At the MACE-MPA-0 (machine-learned potential) level, KCd$_2$Ge$_2$As$_3$ in No. 166 shows a formation energy of -0.05 eV/atom. According to WC, LiFeO$_2$ in No. 141 (remark: doubtful: it includes the strain energy of another functional's geometry) has a formation energy of -1.55 eV/atom. When LiFeO2 (alloy, Fm-3m) is measured, the formation enthalpy is -1.945 eV/atom (solution calorimetry). At the BEEF-vdW level, Li$_6$UO$_6$ in No. 166 shows a volume of 11.7 Å³/atom. In experiments on it, the volume is 11.35 Å³/atom (diffraction). At the r2SCAN meta-GGA level, Cu4Ni2SiGeO10 in Cm (+1.5% uniaxial strain along [001]) (remark: doubtful: two programs disagree under PBEsol) shows a magnetic moment of 0.44 μB/atom. According to HSE06 hybrid DFT, Pb$_4$Hf$_3$O$_{10}$ in No. 139 (constrained to the Ba$_4$Hf$_3$O$_{10}$ lattice) has a theoretical smallest direct gap of 3.131 eV. At the HSE06 hybrid DFT level, CaGa2Bi2 in P63/mmc shows a lowest optical phonon at the zone centre (negative if imaginary) of 30.61 cm⁻¹. According to r2SCAN meta-GGA, In$_7$PAs$_4$Sb$_2$ in No. 160 (+4.5% (10-10) biaxial strain) has an energy relative to the unstrained cell of 35.15 meV/atom and a mean in-plane stress, positive in tension of 4.032 GPa. According to EV93, RbLiZnTe$_2$ in No. 119 has a theoretical band gap of 2.15 eV. At the DD-r2SCANH level, In2Si2S5O in Cm (on the lattice of Al2Si2S5O) shows a theoretical band gap of 2.47 eV. According to HSE06 hybrid DFT, LaSb in No. 194 (remark: doubtful: it includes the strain energy of another functional's geometry) has an energy relative to the P4/mmm structure of -179.6 meV/atom. According to DFT (PBEsol), CaPbSn$_2$Te$_4$ in No. 74 (Imma site ordering, fraction of unlike pairs = 62%) (remark: doubtful: the gap is so narrow that the bands may be inverted) has a hole mass (harmonic mean over directions) of 0.041 m_e. According to r2SCAN meta-GGA, Cd$_2$Be$_5$S$_7$ in No. 160 has a volume of 17.2 Å³/atom. At the B1WC level, Cs$_3$Ag$_2$Cl$_3$IBr in No. 119 shows a theoretical band gap of 2.76 eV. At the HSE06 hybrid DFT level, cubic BaMoO$_3$ shows a bulk modulus of 202 GPa. At the r2SCAN meta-GGA level, MgCdNi$_4$Ga$_2$ in No. 65 shows a volume of 12.9 Å³/atom. At the MEAM (force field) level, Cr$_2$Mn in No. 12 (+1.5% (010) biaxial strain) shows a volume of 12.4 Å³/atom.